Compound, Symmetry, Case, observed, Theory, Volume [A^3/atom]
SrTiO3, P4mm, -, SrTiO3 (Pm-3m): volume 11.91 Å³/atom (diffraction), PBEsol, 11.8
SrTiSi2, Pmc2_1, under 4 GPa, -, PBE, 21.1
Rb2SnF6, P-3m1, -, -, PET-MAD-S 1.6 (machine-learned potential), 16.8
ordered In0.25Al0.75Sb, Pm, -, -, PBE, 31.7
Pt, -, -, volume 15.08 Å³/atom (diffraction), TPSS, 15.4
W, -, -, "volume 15.85 Å³/atom (298 K, diffraction)", PBEsol, 15.7
Nb2Mo2SSe7, P3m1, uniaxially strained by +0.8% along [1-100], -, PBE+D3(BJ), 20.2
SiC, R-3m, -, "SiC (27-layer polytype, R3m): volume 10.34 Å³/atom (diffraction)", GFN1-xTB (tight binding), 11.7
Cd4Hg2SeS5, P3m1, +4.5% equibiaxial strain in (11-20), -, r2SCAN, 27.4
TiF2Cl2, Cmmm, -1% equibiaxial strain in (010), -, CHGNet 0.3.0+D3(BJ) (machine-learned potential), 22.6
Ti2Nb2CN3, Pmmm, uniaxially strained by +1% along [010], -, PET-OMAD-S (machine-learned potential), 10.2
LaGdRu6Sn4, P6/mmm, -, -, PBEsol, 19.4